DFT results

According to EDIP (force field), open-framework Si (Si24) (Cmcm) (-1% biaxial strain in the (010) plane) has a lowest q = 0 optical phonon frequency ν_opt (minus sign if imaginary) of 11.35 1/cm.
At the r²SCAN level, Li2ZnSiS4 (I-4) shows a unit-cell parameter a of 5.553 angstrom, a length of lattice vector c of 10.04 angstrom, a density of 2.526 g/cc and a ⟨d_NN⟩ of 2.235 angstrom.
According to MACE-MPA-0 (machine-learned potential), Zn3CdSe3Te (Cm, No. 8) (+1.5% [001] uniaxial strain) has a lowest q = 0 optical phonon frequency ν_opt (minus sign if imaginary) of 30.62 1/cm.
At the HSE06 level, HfPb2OS3 (Immm, No. 71) shows a theoretical E_gap of 1.40 eV.
According to AM05, Au2RbKCs2P2 (Pm, No. 6) has an enthalpy of formation of -0.41 eV atom⁻¹.
According to MACE-MPA-0 (machine-learned potential), GaSc3O (P63/mmc, No. 194) (remark: without LO-TO splitting) has a highest Γ-point phonon frequency of 603 1/cm.
According to GGA-PBEsol, Y2SSe2 (Immm, No. 71) (under biaxial strain of +3% in the (100) plane) has an energy relative to the unstrained structure of 16.64 meV per atom and an average in-plane normal stress (+ tensile, − compressive) of 3.177 GPa.
At the r²SCAN level, MoW (P21/m, No. 11) shows a density of 14.72 g/cc, a ⟨d_NN⟩ of 2.733 angstrom, a unit-cell parameter a of 2.740 angstrom, a b lattice parameter of 4.462 angstrom, a length of lattice vector c of 5.244 angstrom and a conventional unit cell angle β of 100.0 °.
According to r²SCAN, AlIn3Sb2As2 (R3m, No. 160) (under biaxial strain of +1.2% in the (0001) plane) has a strain perpendicular to the (0001) plane of -0.662 %.
At the GGA-PBEsol level, 15R-ZnS (R3m, No. 160) (-1.5% [1-100] uniaxial strain) shows a lowest q = 0 optical phonon frequency ν_opt (minus sign if imaginary) of 47.48 1/cm, a mean clamped-ion dielectric constant of 6.043 and a n_avg (long-wavelength limit, mean over directions) of 2.458. In experiments on unstrained ZnS (phase not stated), the electronic permittivity is 5.07 (300 K). In experiments on unstrained ZnS (zincblende, F-43m), the refractive index is 2.25 (at 10600 nm).
At the HSE06 level, GaIn3PSb3 (Pm, No. 6) shows an enthalpy of formation of -0.21 eV atom⁻¹.
According to HSE06, Rh3Pt3Au2Zn4 (I4/mmm) (-2.4% uniaxial strain along [001]) has an electronic density of states near the Fermi level (within about 0.4 eV) of 0.449 states/eV per atom, an energy relative to the unstrained structure of 1.450 meV per atom and a σ (uniaxial, tension positive) of -1.150 GPa.
According to HSE06, InZnZrHf (I4/mmm, No. 139) (external pressure of 5 GPa) has a theoretical E_gap of 0.00 eV.
According to r²SCAN, Rh3IrYCa (R3m, No. 160) (applied [0001]–[1-100] shear of +3.6%) (remark: without LO-TO splitting) has a highest Γ-point phonon frequency of 257 1/cm.
According to GGA-PBEsol, Zn2HgMg2S5 (I-4m2, No. 119) (external pressure of 1.5 GPa) (remark: without LO-TO splitting) has a highest Γ-point phonon frequency of 397 1/cm.
According to r2SCAN+D3(BJ), CSe (Pnma) (at 0.5 GPa) has a theoretical E_gap of 2.44 eV.
At the AFQMC level, GaLiBe2Se4 (I-42m, No. 121) shows an E_coh per atom of 3.761 eV atom⁻¹.
According to MACE-MPA-0 (machine-learned potential), Sn7Ge4Si (P3m1, No. 156) (under biaxial strain of +2.4% in the (0001) plane) has a mean atomic volume of 30.6 Å3/atom.
According to WC, Ta5NbCN2 (P3m1) (remark: doubtful) has an electronic density of states near the Fermi level (within about 0.2 eV) of 0.383 states/eV per atom.
According to r²SCAN, A15 PbV3 (Pm-3n, No. 223) has a mean atomic volume of 15.5 Å3/atom. In experiments on it, the volume is 15.04 Å³/atom (diffraction).
At the r²SCAN level, ZnMg4Se2Te3 (I-4m2) shows a reciprocal of the direction-averaged inverse hole effective mass of 0.537 mₑ.
At the HSE06 level, AgBaO2 (Cmmm, No. 65) (remark: doubtful: it includes the strain energy of another functional's geometry) shows an enthalpy of formation of -1.27 eV atom⁻¹.
At the LDA level, Ca3NSb (P63/mmc, No. 194) (remark: without LO-TO splitting) shows a highest Γ-point phonon frequency of 620 1/cm.
According to LDA, Ga2BaS2Se2 (Cccm, No. 66) has a conduction-band effective mass of 0.43 mₑ.
According to GGA-PBEsol, AlGa3As2P2 (Pmm2, No. 25) has a lowest q = 0 optical phonon frequency ν_opt (minus sign if imaginary) of 68.04 1/cm, an orientation-averaged phonon thermal conductivity at room temperature of 29.54 W m⁻¹ K⁻¹ and a directionally averaged lattice thermal conductivity at room temperature without isotope scattering of 30.11 W m⁻¹ K⁻¹.
According to MACE-MPA-0 (machine-learned potential), Hg4SSeTe2 (R3m, No. 160) has a B_0 of 38 GPa.
At the GGA-PBEsol level, K4H2ClBr (P2/m, No. 10) shows a mean atomic volume of 27.7 Å3/atom.
According to rMGGAC, alpha′-InAg3 (Pm-3m, No. 221) (applied [110]–[001] shear of +1.8%) has an electronic density of states near the Fermi level (within about 0.2 eV) of 0.287 states/eV per atom and an avg. Fermi velocity v_F of 12.61 10⁵ m/s.
According to DD-r2SCANH, ScInF6 (Fm-3m) has a theoretical E_g (direct) of 12.25 eV.
According to DD-RSH-CAM, BiK2CsO4 (I-42m, No. 121) (external pressure of 5 GPa) has a theoretical E_gap of 5.57 eV.
At the GGA-PBEsol level, MnCaF6 (R-3, No. 148) (+1.5% biaxial (0001) strain at constant perpendicular cell length) shows a net magnetization of 0.38 μB per atom.
According to r²SCAN, Ag2CuGd3O6 (C2/m, No. 12) has an enthalpy of formation of -2.41 eV atom⁻¹.